First-principles data

tetragonal MgBeTe2 (space group I-42d, tetragonal), (1 0 1) face, terminated by a half layer of Te over Be, from the bulk band edges by r²SCAN+rVV10 -> ionization potential 6.4 eV
cubic CsBC3BrF9 (space group P213, cubic), (1 1 0) face, terminated by F (out of CF) over a half layer of F, a half layer of F, a half layer of F, F, C (out of CF) and C, from the bulk band edges by HSE06 -> E_vac − E_CBM 0.9 eV
tetragonal PrAlGe (space group I41md, tetragonal), (1 0 1) face, terminated by Pr over Ge by r²SCAN -> work function φ 2.6 eV
rhombohedral HgGa4Sb4Te (space group R3m, rhombohedral), Te vacancy by r²SCAN+rVV10 with HSE06 band edges -> unpaired electron count at charge 0 0.00, unpaired electron count at charge -1 1, unpaired electron count at charge -2 0.00
CsAsSe2 (space group Pbca), Ni on As's site, in the growth that favours it most by r²SCAN+rVV10 with HSE06 band edges -> formation energy (EF = Eg/2) 1.11 eV
6H-SrIrO3 (space group C2/c, monoclinic), (1 1 0) face, terminated by a half layer of O over Ir (out of SrIr) and SrIr by r²SCAN -> work function φ 4.5 eV; vs expt.: SrIrO3 (orthorhombic perovskite, Pnma): work function 5.3 eV (film, XPS secondary electron cut-off)
Cu2Cd0.083Zn0.917GeSe4 (space group I-42m), random alloy by r²SCAN -> alloy formation energy relative to the end members 0.6 meV per atom, mixing enthalpy interaction parameter 0.058 eV per shared site, theoretical density 5.55 g/cc, volume in excess of the Vegard's law prediction 0.0 %
tetragonal Ta4Co5As5 (space group I-4, tetragonal), As-site Ge, site 8g at 0.09 0.21 0.75, in the growth that favours it most by r²SCAN with HSE06 band edges -> defect formation energy at the valence band maximum (q = +1) -0.08 eV, defect formation energy at the valence band maximum (q = 0) 0.65 eV, defect formation energy at the valence band maximum (q = -1) 1.51 eV